Calculated properties

We ran SevenNet-0 (machine-learned potential) on aluminum tantalate (AlTaO4) (P-4m2) and found that its volume is 10.0 Å³ per atom. Experimentally, AlTaO4 (C2/m) has a volume of 11.73 Å³/atom (diffraction).

When GeSSe (P3m1) is calculated with optB88-vdW, the elastic constant C44 is 8.74 GPa and the Poisson's ratio (Hill average) is 0.286.

When Ru2Cl3Br3 (Amm2) (+1.6% biaxial strain parallel to (001)) is calculated with rVV10, the volume is 25.1 Å³ per atom.

When GaBP2 (P-4m2) is calculated with GW (G0W0@PBE), the theoretical band gap is 1.04 eV.

When Zr3CN (R3c) (+2% biaxial strain parallel to (0001)) is calculated with DFT-PBEsol, the strain normal to the (0001) plane is -1.283 %.

When CdZn2Te3 (C2221) (+0.75% biaxial strain parallel to (100)) is calculated with DFT-r2SCAN, the hole mass (harmonic mean over directions) is 0.265 m_e, the energy relative to the unstrained cell is 0.517 meV/atom and the mean in-plane stress, positive in tension is 0.408 GPa.

When Ag4Bi3Sb (P-6m2) is calculated with DFT-PBEsol, the theoretical band gap is 0.00 eV.

When Sn2Si6C7Ge (P3m1) (+2.4% biaxial strain parallel to (0001)) is calculated with GFN1-xTB (tight binding), the volume is 13.3 Å³ per atom.